DFT results

Ge1 Si5 (space group P3m1, no. 156) by SevenNet-l3i5 (machine-learned potential) -> energy of formation 0.01 eV/atom
Al4 As3 B4 N5 (space group P3m1, no. 156) by MACE-MPA-0 (machine-learned potential) -> volume 12.0 Å³/atom
Hf3 O8 Sn1 (space group P2/m, no. 10), P = 3 GPa by HSE06 -> calculated smallest direct gap 4.715 eV
Bi1 Li2 O6 Sb1 (space group R3, no. 146) by PBEsol -> density 6.650 g/cm³, mean distance to the nearest neighbour 1.993 Å, lattice constant a 5.231 Å, lattice constant c 13.93 Å, mean distance from the Sb site to its 6 nearest neighbours 2.004 Å
Ge1 O8 Si3 (space group Cmmm, no. 65), ε_biax = +3% in the (010) plane by rigid-ion Morse (force field) -> volume 9.0 Å³/atom
B2 RbCl, uniaxial [110] strain of +2.4% by PBEsol (remark: without LO-TO splitting) -> top optical phonon 110 cm-1; vs experiment: RbCl (Fm-3m): highest zone-centre phonon = 118 cm⁻¹ (film, far-infrared transmission)
TaNbP2 (space group P3m1) by r2SCAN -> density of states at the Fermi level 0.481 states/eV per atom, mean Fermi velocity 1.970 10⁵ m/s
TiCoCu2Al2 (space group Amm2) by PET-OMat-S (machine-learned potential) (remark: without LO-TO splitting) -> top optical phonon 345 cm-1
marcasite FeS₂ by PBE0 -> calculated band gap 2.81 eV
Cd1 Rb1 Sb1 (space group P4/nmm, no. 129), under biaxial strain of +2.4% in the (001) plane, other dimensions fixed by PBEsol -> calculated band gap 0.00 eV
Al7P3As2Sb2 (space group R3m), -3% biaxial strain in the (0001) plane by PBEsol -> calculated band gap 0.00 eV
PbSi3C4 (space group P3m1), +1.5% uniaxial strain along [11-20] by GFN1-xTB (tight binding) -> volume 12.7 Å³/atom
Ga2 P1 Sb1 (space group P4̄m2, no. 115) by WC (remark: doubtful: the gap is so narrow that the bands may be crossed or inverted) -> calculated smallest direct gap 0.033 eV
Ga2 In6 S3 Se5 (space group Pm, no. 6) by PBE+D3(BJ) -> volume 27.1 Å³/atom
Fe2 Ir1 O6 Sb1 (space group Cmc2₁, no. 36) by PBE+U -> volume 16.5 Å³/atom
Pd5 Pt3 Si8 (space group Pm, no. 6), [001], [010] shear strain component = +2.4% by r2SCAN -> calculated band gap 0.00 eV
emplectite CuBiS₂, under biaxial strain of +3.6% in the (001) plane, other dimensions fixed by PBE -> mean electron mass 0.38 m_e
rock-salt BaSe, uniaxial [111] strain of +3.6% by r2SCAN -> volume 37.2 Å³/atom; vs experiment: unstrained BaSe (Fm-3m): volume = 35.94 Å³/atom (diffraction)
hcp Pb (space group P63/mmc) by PBEsol -> volume 30.0 Å³/atom; vs experiment: volume = 29.31 Å³/atom (diffraction)
N3 Sc2 Y1 (space group C2/m, no. 12), uniaxial [010] strain of +0.75% by LDA -> calculated band gap 0.00 eV
Fe3 Ni5 Zn2 (space group P4/mmm, no. 123), ε_biax = -1.5% in the (001) plane by PET-OMat-S (machine-learned potential) -> energy relative to the unstrained cell 2.767 meV/atom, mean in-plane stress, positive in tension -2.639 GPa
GaIn3N4 (space group P-43m) by SevenNet-l3i5 (machine-learned potential) -> Vickers hardness (empirical estimate) 8.502 GPa, longitudinal speed of sound in a polycrystal 5.704 km/s, transverse speed of sound in a polycrystal 2.935 km/s, elastic Debye temperature 397.4 K
W2CrO9 (space group Cmmm) by PBE -> lattice constant a 7.435 Å, lattice constant b 12.45 Å, lattice constant c 3.791 Å, density 5.333 g/cm³, mean distance to the nearest neighbour 1.866 Å
Cu1 O2 Sn1 (space group P4/nmm, no. 129) by PBEsol+D3(BJ) -> density of states within about 0.2 eV of the Fermi level 0.396 states/eV per atom